First-principles data

Within DFT (PBEsol), SmSbTe (space group P4/nmm, #129) is found to have a theoretical band-gap energy of 0.00 eV.
Experimentally, unstrained PtSb2 (Pa-3) has a band gap of 0.07 eV (295 K). PtSb2 (space group Pa-3, #205) (in the PtBi2 lattice) was studied in DFT (PBE), where its theoretical band-gap energy equals 0.00 eV.
W2Mo2S3Se5 (space group P3m1, #156) (external pressure of 6 GPa) was studied in HSE06@PBE, where its theoretical band-gap energy equals 0.76 eV.
When unstrained BaZrO3 (cubic perovskite, Pm-3m) is measured, the band gap is 5.3 eV. Within HSE06@PBE, cubic BaZrO3 (space group Pm-3m, #221) ((110) plane strained biaxially by -1.6%) is found to have a theoretical band-gap energy of 4.91 eV.
Within DFT (PBEsol), KFeO2 (space group Fd-3m) (remark: not the ground state) is found to have a theoretical band-gap energy of 0.00 eV.
CaAgAs (space group P6_3/mmc, #194) (in the SrAgAs lattice) was studied in PBE+D3(BJ), where its theoretical band-gap energy equals 0.00 eV.
Cd3SeTe2 (space group Imm2, #44) was studied in DFT (PBEsol), where its theoretical band-gap energy equals 0.49 eV.
Within MS2, ScAlO3 (space group R3c, #161) ((0001) plane strained biaxially by +1.6%) is found to have a theoretical band-gap energy of 5.10 eV.
Within AM05, WC-type WN (biaxially strained by -2.25% in the (0001) plane, cell otherwise fixed) is found to have a theoretical band-gap energy of 0.00 eV.
LiAlO2 (space group P4_12_12, #92) ((001) plane strained biaxially by -0.8%) was studied in r2SCAN meta-GGA, where its theoretical band-gap energy equals 5.52 eV.
ScNbZr2F6 (space group Amm2, #38) (external pressure of 3 GPa) was studied in PBEsol0, where its theoretical band-gap energy equals 0.00 eV.
ordered Sn0.5Ge0.5N (space group I-42d, #122) (external pressure of 8 GPa) was studied in DFT (PBEsol), where its theoretical band-gap energy equals 0.00 eV.
Within r2SCAN meta-GGA, Ba2PdHgO4 (space group P4/mmm) is found to have a theoretical band-gap energy of 0.00 eV.
Within r2SCAN meta-GGA, In2Ga3AlSb6 (space group Cm, #8) (remark: doubtful: so small a gap may close between the k-points) is found to have a theoretical band-gap energy of 0.04 eV.
Ti2WMoS8 (space group P3m1, #156) was studied in HSEsol, where its theoretical band-gap energy equals 0.00 eV.
When GaAlO3 (alloy, R-3c) is measured, the band gap is 6.45 eV (film, XPS energy-loss onset). GaAlO3 (space group Cm) was studied in HSE06 hybrid DFT, where its theoretical band-gap energy equals 4.75 eV.